First-principles data

Compound; Space group; Case; Theory; Result; lab value
Cu2NiSc3; P4/mmm; -; PET-OMat-S (machine-learned potential); lowest optical phonon at the zone centre (negative if imaginary) 90.37 cm⁻¹; -
BaSe3; P-421m; at 1.5 GPa; PBEsol; "lowest optical phonon at the zone centre (negative if imaginary) 62.17 cm⁻¹; mean lattice thermal conductivity at 300 K 1.538 W/(m K); lattice thermal conductivity across the c axis at 300 K 1.516 W/(m K); lattice thermal conductivity along the c axis at 300 K 1.581 W/(m K); mean lattice thermal conductivity at 300 K with a single isotope of each element 1.552 W/(m K)"; BaSe3 (P-421m) at ambient pressure: thermal conductivity = 1.07 W/(m K) (polycrystal, 295 K, total thermal conductivity of a semiconductor)
Pd3Mo; I4/mmm; -; HSE06; lowest optical phonon at the zone centre (negative if imaginary) 137.0 cm⁻¹; -
Zn2YSbO6; R3; -; PBEsol; "lowest optical phonon at the zone centre (negative if imaginary) 83.64 cm⁻¹; mean electronic relative permittivity 4.496; long-wavelength refractive index (mean over directions) 2.120; birefringence (extraordinary less ordinary index) -0.038"; -
IrAgK2Cl6; P-3m1; -; r2SCAN; lowest optical phonon at the zone centre (negative if imaginary) -27.42 cm⁻¹; -
NiYB2; Amm2; at 4 GPa; HISS; lowest optical phonon at the zone centre (negative if imaginary) 151.3 cm⁻¹; -
Ti2TaSiC4; P3m1; -0.8% uniaxial strain along [0001]; PBEsol; lowest optical phonon at the zone centre (negative if imaginary) 76.62 cm⁻¹; -
GaCdSbSe; R3m; on the lattice of CdGaAsSe; PBEsol; lowest optical phonon at the zone centre (negative if imaginary) 22.94 cm⁻¹; -